We ran r²SCAN on the B6CuSe2(010) surface (C2/c) and found that its γ_surf is 0.42 J/m2.
When ordered Mg0.5Cd0.5S (P3m1) is calculated with r²SCAN+rVV10, the magnetization M is 0.00 μB/atom.
We ran HSE on WB2P4 (P63/mmc) and found that its computed band gap is 0.26 eV.
We ran r²SCAN on LiHgGaTe3 (C2221) and found that its ε_elec from r2SCAN is 8.37.
We ran r²SCAN+rVV10, without spin-orbit coupling, over all directions on NaAgGaAlO4 (P2/m) and found that its effective mass of electrons is 0.62 m_e.
We ran r²SCAN, from the optical spectrum on Ca3IrLa (P4/mmm) and found that its plasma frequency of the Drude term is 3.07 eV.
We ran r²SCANh on gamma-MnS and found that its r2SCANh band gap is 3.59 eV and its difference between the direct and fundamental band gaps (r2SCANh) is 0.04 eV.
When Au2Y (I4/mmm) is calculated with r²SCAN, the volume is 20.9 Å^3/atom.
We ran r²SCAN on the (001) surface of Ca2Cu3Zn8Al6 (Cmcm) and found that its γ_surf is 1.10 J/m2.
We ran r²SCAN on VRu (Pmma) and found that its volume is 13.4 Å^3/atom. Experimentally, VRu (Pm-3m) has a volume of 13.50 Å³/atom (diffraction).
We ran r²SCAN+rVV10 on AsInSe2TaW (P3m1) and found that its formation energy from the elements is -0.47 eV atom⁻¹.
We ran Boltzmann equation in r²SCAN+rVV10 on MgAl2SiN4 (Pmn21) (temperature: 500) and found that its directionally averaged lattice thermal conductivity κL at 500 K from the r2SCAN phonon BTE is 52.87 W/(m·K), its 500 K lattice thermal conductivity (LTC) in the lowest-κ direction from r2SCAN Boltzmann transport calculations is 50.78 W/(m·K), its anisotropy factor κ_lat(max)/κ_lat(min) at T = 500 K from the BTE with the r2SCAN meta-GGA is 1.08, its r2SCAN BTE mode-averaged phonon linewidth normalized by frequency at 500 K is 0.55 % and its fractional contribution of intermode tunnelling to κph at T = 500 K from the phonon Boltzmann equation in r2SCAN is 0.99 %.